| formula | symmetry | method | remark | magnetic moment per atom [μ_B/atom] | observed |
|---|---|---|---|---|---|
| CdSnAs<sub>2</sub> | No. 55 | r2SCAN+rVV10 | - | 0.0 | - |
| KCu<sub>3</sub>Ni<sub>3</sub>Sc(P<sub>2</sub>O<sub>7</sub>)<sub>4</sub> | No. 3 | r2SCAN+U | the magnetic order is undecided | 0.1 | - |
| Ba<sub>7</sub>EuZr<sub>2</sub>Ti<sub>6</sub>O<sub>24</sub> | No. 160 | HSEsol | the magnetic order is undecided | 0.2 | - |
| RbAl<sub>3</sub>SnAs<sub>4</sub> | No. 156 | r2SCAN+rVV10 | - | 0.0 | - |
| Hf<sub>5</sub>CN<sub>4</sub> | No. 166 | r2SCAN meta-GGA | - | 0.0 | - |
| Ir<sub>2</sub>Mo<sub>3</sub>O<sub>12</sub> | No. 167 | r2SCAN meta-GGA | - | 0.0 | - |
| CsHf<sub>6</sub>Si<sub>6</sub>Sb<sub>4</sub>Te<sub>2</sub> | No. 63 | r2SCAN+rVV10 | - | 0.0 | - |
| Sc<sub>3</sub>Zr<sub>5</sub>N<sub>8</sub> | No. 166 | r2SCAN+rVV10 | - | 0.0 | - |
| NaTiS<sub>4</sub> | No. 15 | r2SCAN+rVV10 | - | 0.0 | - |
| ZnAl3GeN5 | P21 | r2SCAN meta-GGA | - | 0.0 | - |
| Pt<sub>3</sub>InSn<sub>5</sub> | No. 15 | r2SCAN meta-GGA | - | 0.0 | - |
| Cs<sub>6</sub>Li<sub>5</sub>AlAs<sub>2</sub>Te<sub>2</sub>Se<sub>2</sub> | No. 28 | r2SCAN+rVV10 | - | 0.0 | - |
| CaLa<sub>2</sub>Cu<sub>2</sub>Be<sub>4</sub> | No. 65 | r2SCAN meta-GGA | - | 0.0 | - |
| SrScHf2N4 | R-3m | r2SCAN meta-GGA | - | 0.0 | - |
| Ca<sub>2</sub>MgGeO | No. 74 | r2SCAN meta-GGA | - | 0.0 | - |
| B20 FeGe | No. 198 | r2SCAN meta-GGA | - | 0.0 | saturation moment per atom 0.5 μB (cubic B20) |
| CsSc<sub>3</sub>O<sub>5</sub> | No. 38 | r2SCAN meta-GGA | - | 0.0 | - |
| Ru7Nb3O20 | Cmm2 | r2SCAN meta-GGA | the magnetic order is undecided | 0.1 | - |
| SnO<sub>2</sub> | No. 62 | r2SCAN+rVV10 | - | 0.0 | - |
| Ca<sub>2</sub>NiSi<sub>3</sub> | No. 191 | r2SCAN meta-GGA | - | 0.0 | - |
| Li<sub>3</sub>Mn<sub>3</sub>O<sub>8</sub> | No. 15 | r2SCAN meta-GGA | - | 0.6 | - |
| Tm2RhGe2 | C2/m | r2SCAN meta-GGA | 4f moments left out | 0.0 | - |
| K<sub>2</sub>PbZnO<sub>4</sub> | No. 13 | r2SCAN meta-GGA | - | 0.0 | - |
| Li<sub>3</sub>SbTe<sub>3</sub> | No. 33 | r2SCAN meta-GGA | - | 0.0 | - |